Ti3Ni4P4 (space group Immm); r2SCAN; ρλ product along the least favorable axis 20.8 ×10⁻¹⁶ Ω m²
Y5As2O10Br (space group C2/m); r2SCAN with spin–orbit coupling; spin splitting ΔE_VB 0.00 meV; valence-band linear Rashba/Dresselhaus spin-splitting coefficient 0.00 eV Å; conduction-band spin splitting Δ_c 0.00 meV; conduction-band spin-splitting coefficient α 0.00 eV Å
Ba2Eu2ZnPtO8 (space group Pnma); r2SCAN; effective DOS N_v (T = 300 K) 5.8e+20 cm⁻³; E(VB) − E(VB−1) in the spin channel of the valence-band maximum 0.00 eV; separation of the valence-band edges of the two spin channels 0.14 eV
YMgO (space group Cmce); r2SCAN; L* value 87; a* (CIELAB colour) 0.00; color parameter b* 0.00; CIELAB chroma C* 1
ScHfGe2 (space group Amm2); r2SCAN; unscreened Drude plasma frequency ħω_p 3.49 eV; lowest of the three principal unscreened plasma energies 2.61 eV; energy of the lowest plasmon mode 17.56 eV; solar energy absorption of an opaque layer 49 %; visible light transmission (VLT) through a 10 nm film 26 %; width of the photon-energy range with hyperbolic dispersion 0.00 eV
C10H14N2O8P2Zn2 (space group P21/c); r2SCAN+rVV10; electric field gradient V_zz at N -6.25 ×10²¹ V/m²; nitrogen electric field gradient (EFG) asymmetry parameter 0.15; absolute value of the nuclear quadrupole coupling constant of nitrogen 3.09 MHz; highest N NQR frequency 2.43 MHz; electric field gradient V_zz at Zn -1.19 ×10²¹ V/m²; zinc electric field gradient (EFG) asymmetry parameter 0.87
ZrNiAuAl (space group P-3m1); r2SCAN; N(E_F) with SOC 0.48 per eV per atom
Sc4RuIr2 (space group R-3m); r2SCAN; N(E_F) with SOC 0.51 per eV per atom; cohesive energy per atom with spin-orbit coupling (SOC) 5.82 eV atom⁻¹
Ba2GaHP4O14 (space group P-1); HSE06; calculated band-gap energy 7.3 eV
HgSbF6 (space group P42/mcm); r2SCAN; ΔE_f -2.1 eV atom⁻¹
CoPtCu (space group P4/nmm); r2SCAN; Co atomic magnetic moment μ(Co) 2.10 μ_B; Pt atomic magnetic moment μ(Pt) 0.21 μ_B
potassium magnesium chloride (space group P4/mbm); r2SCAN; avg. Bader vol. (K) 21.4 Å3; avg. Bader vol. (Mg) 5.5 Å3; avg. Bader vol. (Cl) 31.3 Å3
Ba2ZnSbAs (space group P21/m); r2SCAN+rVV10; calculated direct band gap with SOC 0.52 eV
Zr2Ta3Rh (space group P63/mmc); r2SCAN; N_4d(E_F) of Zr in states/(eV·Zr atom) 0.51; N_5d(E_F) of Ta in states/(eV·Ta atom) 0.55; N_4d(E_F) of Rh in states/(eV·Rh atom) 0.38
Y10Ga3Bi3 (space group P-62m); r2SCAN; magnetization M 0.1 μB per atom
MnRhAs (space group P-62m); r2SCAN; shear modulus μ 52.4 GPa; E-modulus 140 GPa; Poisson's ratio (μ) 0.34; mass per unit volume 8.58 g cm⁻³; B 146 GPa; universal anisotropy index A^U 0.03 [measured: bulk modulus = 117.2 GPa (high-pressure X-ray diffraction)]